cesium lutetium oxide (CsLu3O5) (space group Pnma) / r2SCANh / calculated VBM–CBM gap: 5.0 eV
sodium lanthanum germanide (NaLaGe2) (space group Cmcm) / PBE / calculated VBM–CBM gap: 0.0 eV
caesium tetrachloropalladate(II) (Cs2PdCl4) (space group C2/m) / HSEsol / calculated VBM–CBM gap: 3.4 eV
skutterudite NiSb3 / r²SCAN / calculated VBM–CBM gap: 0.0 eV
Ba2RhIrN2 (space group P-3m1) / HSE06 / calculated VBM–CBM gap: 0.6 eV
Zn2(NH2)Cl3 (space group C2) / HSE06 / calculated VBM–CBM gap: 5.2 eV
sodium titanium oxide (Na2TiO3) (space group C2/c) / HSE06 / calculated VBM–CBM gap: 5.5 eV
barium yttrium silver selenide (BaYAgSe3) (space group Cmcm) / HSE06 / calculated VBM–CBM gap: 2.1 eV
Y2CuGeBi (space group P63/mmc) / r²SCAN / calculated VBM–CBM gap: 0.0 eV
indium titanium bromide (In2TiBr6) (space group Fm-3m) / r2SCAN+rVV10 / calculated VBM–CBM gap: 1.4 eV
Ag2HgO2 (space group C2/c) / HSE06 / calculated VBM–CBM gap: 1.0 eV
NaZr2AsTe2 (space group R-3m) / r2SCAN+rVV10 / calculated VBM–CBM gap: 0.0 eV
sodium holmium oxide (NaHoO2) (space group R-3m) / HSE06 (remark: 4f levels left out) / calculated VBM–CBM gap: 5.8 eV
Ba8(O2)9 (space group Fmmm), start: HSE06 / GW (G₀W₀@HSE06) / calculated VBM–CBM gap: 1.8 eV
sodium gallium hydride (NaGa2H7) (space group R-3c) / HSE06 / calculated VBM–CBM gap: 5.4 eV
ordered Hf0.75Ti0.25O2 (space group I-42m) / r2SCANh / calculated VBM–CBM gap: 4.9 eV
rubidium sodium iridium oxide (Rb2NaIrO5) (space group Fmm2) / r²SCAN / calculated VBM–CBM gap: 1.0 eV
BaAuBO3 (space group Cmcm) / r²SCAN / calculated VBM–CBM gap: 2.7 eV
Au3SeBr (space group R3m) / HSE06 / calculated VBM–CBM gap: 3.0 eV
FeSnF6 (space group P-1) / r2SCAN+U / calculated VBM–CBM gap: 1.9 eV
LaH(CN2) (space group Cmcm) / r2SCAN+rVV10 / calculated VBM–CBM gap: 3.4 eV
LaYMg2Co4 intermetallic (space group Pmm2) / r²SCAN / calculated VBM–CBM gap: 0.0 eV
LaB2O4Cl (space group P-1) / PBEsol / calculated VBM–CBM gap: 4.5 eV
K2B2S3O13 (space group P1) / HSE06 / calculated VBM–CBM gap: 7.8 eV
CsSb3F10 (space group C2/m) / evGW0 / calculated VBM–CBM gap: 4.0 eV
Sr2ZnGe2O7 (space group P-42_1m) / r2SCANh / calculated VBM–CBM gap: 4.7 eV [experimental value: band gap = 4.31 eV (powder, 295 K, diffuse reflectance)]
CsSrCl3 (space group Pnma) / HSE06 / calculated VBM–CBM gap: 6.6 eV
manganese nickel arsenide (MnNiAs) (space group P4/nmm) / PBE / calculated VBM–CBM gap: 0.0 eV
Zn2(NH3)H(BH4)2(NH2) (space group Cm) / PBE / calculated VBM–CBM gap: 4.4 eV
potassium chloropalladite (K2PdCl4) (space group P4/mmm) / GW (G₀W₀@HSE06) / calculated VBM–CBM gap: 4.7 eV [experimental value: optical gap = 1.83 eV (single crystal, 8 K, optical absorption)]
gold antimonide (Au2Sb3) (space group R-3m) / r2SCAN+rVV10 / calculated VBM–CBM gap: 0.0 eV
Ca3BN3 (space group P4/mmm) / TASK / calculated VBM–CBM gap: 2.0 eV